We ran r²SCAN+rVV10 on rhombohedral SbSiTe3 [#148] (temperature: 300) and found that its lattice thermal conductivity along [001] at 300 K obtained by solving the BTE with r2SCAN force constants is 0.88 W/m-K. As measured, it has a thermal conductivity of 1 W/(m K) (polycrystal, 310 K, less the electrons' part). We ran r²SCAN with independent particles and G0W0's gap, at long wavelengths on trigonal LiLuMg12Se13S [#156] (gap: G0W0, wavelength: 589, thickness: 500) and found that its index of refraction n(λ → ∞) at the independent-particle level is 2.29 and its independent-particle birefringence Δn in the long-wavelength limit is 0.001. We ran r2SCAN on rhombohedral GaSi2 [#166] and found that its incompressibility is 73 GPa. We ran r2SCAN on tetragonal LiMnN2 [#122] and found that its ρ_calc is 3.50 g/cc, its energy relative to competing phases is 141 meV per atom and its cohesive energy (E_coh) is 4.00 eV per atom. We ran r2SCAN on GaAlB2O6 [P21/c] and found that its formation enthalpy is -2.60 eV per atom. When tetragonal SiS2 [#122] (temperature: 300) is calculated with r2SCAN, the lattice thermal conductivity along the most conductive direction at 300 K (BTE, r2SCAN) is 6.80 W/m-K, the lattice contribution to the thermal conductivity at 300 K (directional average, single isotope per element, r2SCAN + BTE) is 3.79 W/m-K, the r2SCAN BTE 4ph share of heat-carrying phonon scattering at T = 300 K is 14.2 %, the phonon mean-free-path at a normalised accumulated thermal conductivity of 0.5 at 300 K (Peierls–Boltzmann equation, r²SCAN) is 31.8 nm, the lattice contribution to the thermal conductivity along a at 300 K (Boltzmann transport, r2SCAN functional) is 2.23 W/m-K and the r2SCAN lattice thermal conductivity κL in the b direction at 300 K from the phonon Boltzmann equation is 2.23 W/m-K. We ran r²SCAN+rVV10 on monoclinic Ta4WSb3As [#8] and found that its net magnetic moment μ is 0.00 μ_B/atom. When monoclinic Li5NbO5 [#12] is calculated with DD-RSH-CAM with spin-orbit coupling, the computed energy gap is 6.35 eV. When tetragonal MgCd2Sb2 [#137] is calculated with r2SCAN, the incompressibility is 41 GPa. We ran HSE06 with spin-orbit coupling where it matters, over all directions on tetragonal BaCd2As2 [#139] (carriers: both) and found that its electron effective mass m* is 0.30 m₀. When orthorhombic Li16BeCl18 [#21] is calculated with r2SCAN, the ρ_calc is 1.75 g/cc, the energy relative to competing phases is 8 meV per atom and the cohesive energy (E_coh) is 3.53 eV per atom. We ran r2SCAN on tetragonal CaIr2P2 [#139] and found that its average volume per atom is 15.6 A^3/atom. Experiment gives CaIr2P2 (P3221) a volume of 17.74 Å³/atom (diffraction). We ran TASK on orthorhombic CsNaPdP2 [#63] and found that its computed TASK lowest direct band gap minus fundamental band gap is 0.13 eV. When Zn2Be3Si5N10 [Pna21] is calculated with MPB, on r²SCAN with the gap of HSE06, the minimum wavelength for anomalous GVD in a waveguide is 495 nm. We ran r2SCAN on the (10-10) surface of CaPd5 [P6/mmm] and found that its surface energy is 1.38 J/m2. We ran HSE06 on rhombohedral Ga2AlO4 [#160] and found that its computed min. direct gap is 3.11 eV. We ran r²SCAN+rVV10 on monoclinic Ni2TeS3 [#4] and found that its largest atomic magnetic moment is 1.24 μ_B, its saturation magnetisation μ_0M_s is 0.01 T and its spin polarization ratio at the Fermi energy (absolute value) is 1 %. When Cs2K2PdPtC4 [P41212] is calculated with r2SCAN, the formation enthalpy is -0.09 eV per atom. We ran HSE06, with r²SCAN's spin-orbit correction on rhombohedral HfOS [#160] (wavelength: 355, thickness: 2000, diameter: 80, bias: 5, gap: HSE06, bands: semilocal) and found that its computed photodiode band gap is 2.79 eV. When cubic Os4AlSi3 [#229] (start: r²SCAN) is calculated with G0W0@r²SCAN, the hot-electron lifetime at 2 eV (G0W0) is 13.2 fs, the λ_IMFP of electrons at an energy of 2 eV (G0W0) is 5.0 nm, the τh at 2 eV (G₀W₀) is 8.8 fs, the G0W0 hole inelastic mean free path at 2 eV is 4.0 nm and the λ_IMFP of electrons at an energy of 5 eV (G0W0) is 3.3 nm. We ran r²SCAN+rVV10 on triclinic Y2Be2(BO3)3(OH)·H2O [#1] and found that its incompressibility is 84 GPa. We ran r²SCAN+rVV10 on Rb6Ba2Pd [P-3m1] and found that its average volume per atom is 72.4 A^3/atom. We ran Ziman's formula (on r²SCAN's electron-phonon coupling, with PBEsol's spin-orbit correction) on orthorhombic Ta3B2 [#65] (spin-orbit: if heavy) and found that its phonon-limited TCR at 300 K (r2SCAN, including any SOC correction) is 0.408 % per K. When trigonal Ba2Ge3O8 [#147] is calculated with r2SCAN, the net magnetic moment μ is 0.00 μ_B/atom. We ran HSE06 on TaCu3Po4 [P-43m] and found that its computed min. direct gap is 2.01 eV. When monoclinic Al4Ti3SnTa2Nb2O24 [#6] is calculated with r2SCAN, the net magnetic moment μ is 0.00 μ_B/atom. We ran r2SCAN on orthorhombic K2GeTe4 [#62] and found that its average volume per atom is 36.6 A^3/atom. When K2GeTe4 (P21/c) is measured, the volume is 37.42 Å³/atom (diffraction). When the (112) facet of tetragonal SrPd2Al2 [#129] is calculated with r2SCAN, the E_vac − EF is 3.45 eV. When hexagonal LiGeBO3 [#173] is calculated with HSE06, the average volume per atom is 14.5 A^3/atom. We ran Boltzmann equation in PET-OMat, on a structure that the potential relaxed and DFT didn't on orthorhombic MgNi2Mn3O8 [#20] (temperature: 300) and found that its mean phonon thermal conductivity κph at 300 K from the Peierls-Boltzmann equation with a learned interatomic potential is 15.85 W/m-K, its κL along the highest-κL direction (BTE, MLIP, 300 K) is 17.28 W/m-K, its lowest directional lattice thermal conductivity at 300 K from the Boltzmann transport equation with a machine-learning interatomic potential is 14.50 W/m-K, its κph anisotropy ratio (max/min, 300 K, MLFF + BTE) is 1.19, its mean phonon thermal conductivity κph at 300 K for isotopically pure material (Boltzmann transport, machine-learned force field) is 15.97 W/m-K and its average phonon linewidth as a percentage of frequency at 300 K from a BTE calculation with a machine learning potential (MLP) is 0.97 %. When tetragonal KNa4Ca4(AsO4)4F [#82] is calculated with HSE06, the computed min. direct gap is 5.73 eV. When GdB3O6 [Cc] is calculated with r²SCAN, with HSE06's ε∞, the static dielectric constant is 5.5.